{"formula": "Mg2In3GaO8", "sg": "R-3m", "case": "-3.6% biaxial strain in the (11-20) plane", "xc": "DFT-r2SCAN", "unit-cell parameter a [Å]": 6.138, "c-axis length [Å]": 14.57, "D_calc [g/cm³]": 5.993, "mean nearest-neighbour distance [Å]": 2.012, "minimum distance from O to its nearest neighbors [Å]": 1.919, "largest O–ligand distance in the first coordination shell [Å]": 2.170}
{"formula": "B11 TiCu", "case": "+3% biaxial strain in the (110) plane", "xc": "SevenNet-l3i5 (machine-learned potential)", "remark": "without LO-TO splitting", "ω_max(Γ) [cm-1]": 277}
{"formula": "half-Heusler TiCoAs", "sg": "F-43m", "xc": "PET-OMat-S+D3(BJ) (machine-learned potential)", "bulk modulus K [GPa]": 174}
{"formula": "Cs2NaZnF6", "sg": "Fm-3m", "case": "at 16 GPa", "xc": "vdW-DF-C09", "remark": "doubtful: the average over energy may be far from the value at the Fermi level itself, and can even change the other way", "DOS near EF (about ±0.2 eV) [states/eV per atom]": 1.448}
{"formula": "Sc2InGa2N5", "sg": "C2/m", "xc": "PET-OMAD-S (machine-learned potential)", "frequency of the lowest Γ-point optical mode (negative values denote imaginary frequencies) [cm-1]": 96.67}
{"formula": "V5Pd", "sg": "Cmmm", "xc": "DFT-HSE06", "computed band gap Eg [eV]": 0.00}
{"formula": "SrV2O6 (strontium metavanadate)", "sg": "C2/m", "xc": "DFT-r2SCAN", "hole effective mass (harmonic mean over directions) [m_0]": 1.627}
{"formula": "ZnO (zinc(II) oxide)", "sg": "I4cm", "case": "-3% biaxial strain in the (110) plane", "xc": "DFT-r2SCAN", "strain along the (110) plane normal [%]": 2.614}
{"formula": "NbTiRuC", "sg": "P-6m2", "xc": "DFT-PBEsol", "bulk modulus K [GPa]": 239}
{"formula": "SnSiGe2", "sg": "P3m1", "case": "+3% uniaxial strain along [1-100]", "xc": "DFT-r2SCAN", "average volume per atom [Å^3/atom]": 25.4}
{"formula": "2H-ScCuO2", "case": "at 7.5 GPa", "measured": "ScCuO2 (P63/mmc) at ambient pressure: volume 12.77 Å³/atom (100 K, diffraction)", "xc": "DFT-r2SCAN", "average volume per atom [Å^3/atom]": 12.2}
{"formula": "φ-AgIn2", "case": "-1.5% biaxial strain in the (110) plane", "measured": "unstrained AgIn2 (C16, I4/mcm): band gap 0 eV (a metal, no gap)", "xc": "TM", "computed band gap Eg [eV]": 0.00}